Formula; Space group; Case; Method; Remark; Result; experiment
In1 Mg1 Ru1; Amm2; biaxially strained by -3.6% in the (001) plane; PET-MAD-S 1.6 (machine-learned potential); -; "energy relative to the unstrained cell 32.64 meV/atom; mean in-plane stress, positive in tension -8.997 GPa"; -
Au1 Pd2 V1; P4/mmm; -; r²SCAN; -; formation energy -0.2 eV per atom; -
Li3 Nb1 S2 Se2; Cmm2; biaxially strained by -0.8% in the (100) plane; SOGGA; doubtful; mean electron effective mass 1.65 electron masses; -
Fe3 V1; Pm-3m; -; MS-B86bl; doubtful; net magnetic moment 1.2 μB per atom; -
As2 Sr1 Tl2; R-3m; -; r²SCAN; -; density of states within about 0.2 eV of the Fermi level 0.051 states/eV per atom; -
L12-ordered Fe3Pt; -; collinear up-up-down state; GGA-PBEsol; -; "mean Fermi velocity 2.044 10⁵ m/s; largest spin moment on one atom 2.375 μB"; Fe3Pt (ordered fcc, Pm-3m): ordered moment 2.7 μB (for Fe)
TiCu7; P-6m2; -; r²SCAN; -; "density 8.423 g/cm³; mean distance to the nearest neighbour 2.551 Å; lattice constant a 5.146 Å; lattice constant c 4.235 Å; mean distance from the Ti site to its 12 nearest neighbours 2.588 Å"; -
Ca2PdAu3In2; P3m1; at 1 GPa; GGA-PBEsol; -; volume 21 Å³ per atom; -
Mn1 Rh2 S4; Fd-3m; -; vdW-DF2; -; volume 19 Å³ per atom; -
Co4 Ti3; I4/mmm; -; PET-OMat-S (machine-learned potential); -; volume 13 Å³ per atom; -
Mo2As3; C2/m; +2% uniaxial strain along [001], other dimensions held; r²SCAN; -; "density of states within about 0.2 eV of the Fermi level 0.381 states/eV per atom; energy relative to the unstrained cell 5.315 meV/atom; uniaxial stress, positive in tension 4.806 GPa"; -
fct CoPt; -; biaxially strained by -2.25% in the (001) plane; OFR2; -; "density of states within about 0.2 eV of the Fermi level 0.838 states/eV per atom; mean Fermi velocity 4.464 10⁵ m/s; spin polarisation near the Fermi level -56.65 %; largest spin moment on one atom 1.886 μB; mean in-plane stress, positive in tension -11.17 GPa"; CoPt (P4/mmm): ordered moment 1.7 μB (for Co, on a powder)
Al5 Ga1 In1 P7; R3m; biaxially strained by +2% in the (0001) plane; revPBE0; -; "calculated smallest direct gap 2.894 eV; energy relative to the unstrained cell 9.777 meV/atom; mean in-plane stress, positive in tension 3.557 GPa"; -
Ag5Se2Cl; C2/m; +1.6% biaxial strain in the (001) plane; r²SCAN; -; mean electron effective mass 0.23 electron masses; -
Au1 Hf4 Pd3; Pm; -; AM05; -; calculated band gap 0.0 eV; -
ordered Cd0.6Mg0.4Se0.6Te0.2S0.2; Cm; -; HSE; -; mean distance from the Mg site to its 4 nearest neighbours 2.577 Å; -
alpha-quartz silicon dioxide; P3_221; -; HSE06@PBE; -; calculated band gap 7.7 eV; band gap 9.0 eV (quartz, approximate)
Ni3C2; P4/mbm; at 6 GPa; GGA-PBEsol; -; density of states within about 0.2 eV of the Fermi level 0.715 states/eV per atom; -
Mn1 Mo1 V1 W1; P-43m; -; MACE-MPA-0 (machine-learned potential); -; "shear modulus (Hill average) 97.57 GPa; Young's modulus (Hill average) 260.7 GPa; highest zone-centre vibration of the computed cell 272.1 cm⁻¹; energy relative to the F-43m order 5.447 meV/atom; Poisson's ratio (Hill average) 0.336; longitudinal speed of sound in a polycrystal 5.927 km/s"; -
ordered Sc0.25Ga0.5Al0.25N; Pm; at a pressure of 6 GPa; r2SCAN+rVV10; doubtful; hole mass (harmonic mean over directions) 1.119 m_e; -
Co3 Ge1; P6_3/mmc; -; GGA-PBEsol; -; volume 11 Å³ per atom; -
WC-type niobium mononitride; -; strained +2.25% in shear between [1-100] and [0001]; HSE12; -; calculated band gap 0.0 eV; unstrained NbN (Fm-3m): band gap 0 eV (a metal, no gap)
CSe2; P42/mnm; at 2 GPa; DFT-LDA; without LO-TO splitting; highest zone-center phonon frequency 1299 cm⁻¹; -
La2GeBr2; P-3m1; +1.12% shear strain between [1-100] and [11-20]; HLE16; doubtful; hole mass (harmonic mean over directions) 2.891 m_e; -